Simulation summary

At the AM05 level, ZnY2P2Br2 (R3m) (at the lattice parameters of Y2CdP2Br2) (remark: doubtful: the gap is so narrow that the bands may be inverted) shows a me* of 0.21 mₑ.

When unstrained ZnS (P63mc) is measured, the electron mass is 0.28 m_e (experimental value quoted from Madelung's 1992 compilation). At the DFT-PBEsol level, wurtzite ZnS (P63mc) (uniaxial strain ε = -2.4% along [11-20]) shows a me* of 0.17 mₑ.

At the DFT (LDA) level, W3MoSe8 (P-6m2) (+3% uniaxial strain along [11-20]) (remark: doubtful) shows a me* of 0.59 mₑ.

According to rev-vdW-DF2, ordered GeS0.25Se0.75 (Pm) has a me* of 0.24 mₑ.

At the PBE+D3(BJ) level, cubic SnCsBr3 (Pm-3m) (uniaxial strain ε = -1% along [110]) shows a me* of 0.11 mₑ.

According to GLLB-SC, Ca3Ga2N4 (C2/c) has a me* of 0.28 mₑ.

According to DFT-PBE, HfZrSr2O6 (Pmm2) has a me* of 0.59 mₑ.

At the DFT-PBEsol level, SnTiCa2O6 (P4/mmm) (remark: doubtful) shows a me* of 1.74 mₑ.

At the DFT-PBEsol level, LiZnP (F-43m) (remark: doubtful: the result may have an error that comes from the set-up or the analysis) shows a me* of 0.31 mₑ.

According to DFT-r2SCAN, cubic Sc2O3 has a me* of 1.15 mₑ.

At the PBEsol+D3(BJ) level, ordered In0.5Ga0.5Se (P-6m2) (-1.6% biaxial strain parallel to (0001)) shows a me* of 0.10 mₑ.

According to DFT-PBE, HfSn3O8 (P2/m) has a me* of 0.24 mₑ.

According to rVV10, Sc2Ge2Te5 (P-3m1) (under biaxial strain of -3% in the (0001) plane, other dimensions fixed) has a me* of 0.59 mₑ.

At the DFT-PBE level, SnMg6O7 (R-3m) shows a me* of 0.76 mₑ.

At the DFT-PBE level, Nb2Pb2O7 (Fd-3m) (under biaxial strain of -2.4% in the (001) plane, other dimensions fixed) shows a me* of 0.87 mₑ.

At the PBE+D3(BJ) level, ordered InSe0.75S0.25 (R3m) shows a me* of 0.08 mₑ.

At the WC level, NbScSr2O6 (I4/m) (uniaxial strain ε = +1.5% along [100]) (remark: doubtful: the result may have an error that comes from the set-up or the analysis) shows a me* of 0.76 mₑ.

According to PBE+D3(BJ), CdZnAsI (P3m1) (remark: doubtful: the gap is so narrow that the bands may be inverted) has a me* of 0.05 mₑ.

At the DFT-PBE level, ZrSiC2 (P63mc) shows a me* of 0.48 mₑ.

At the DFT-PBE level, Ta2O5 (Cmmm) (+3% biaxial strain parallel to (001)) (remark: doubtful) shows a me* of 0.43 mₑ.

At the DFT-PBE level, InCdScO4 (Imma) (uniaxial strain ε = +1.5% along [100]) shows a me* of 0.26 mₑ.

According to DFT-PBE, Y2ScInN4 (Pmmm) (+2.25% shear strain between [100] and [010]) has a me* of 0.20 mₑ.

At the DFT-PBE level, KY2CuS4 (Cmcm) (+0.5% biaxial strain in the (001) plane) (remark: doubtful: the differences between the cells may be largely numerical noise or rounding) shows a me* of 0.69 mₑ.

At the DFT (LDA) level, ordered W0.5Mo0.5Te2 (P-6m2) shows a me* of 0.46 mₑ.

Experiment gives unstrained TiO2 (anatase, I41/amd) an electron mass of 1 m_e (smallest effective mass, slightly oxygen-deficient). According to DFT-PBE, rutile TiO2 (-0.75% biaxial strain parallel to (001)) (remark: doubtful) has a me* of 0.84 mₑ.

At the BLYP+D3(BJ) level, Ba2MgCl6 (P-3m1) shows a me* of 0.51 mₑ.

According to DFT (LDA), a nanosheet of Bi2ZnTe4 (under an in-plane biaxial strain of +3.6%) has a me* of 0.08 mₑ.

At the WC level, zincblende AlN (-2% biaxial strain parallel to (111)) shows a me* of 0.36 mₑ.

According to DFT-PBEsol, ordered Cd0.5Hg0.5S (Cm) (uniaxial strain ε = +1% along [100]) (remark: doubtful: the gap is so narrow that the bands may be inverted) has a me* of 0.03 mₑ.

At the DFT-PBE level, LuYSi2O7 (C2) shows a me* of 0.51 mₑ.

According to DFT (LDA), Al2Y5LaO12 (Cm) (under +1.12% shear between [001] and [010]) has a me* of 0.49 mₑ.

According to PBE+D3, ZnCdLi2P2 (R3m) (uniaxial strain ε = -1.5% along [1-100]) has a me* of 0.10 mₑ.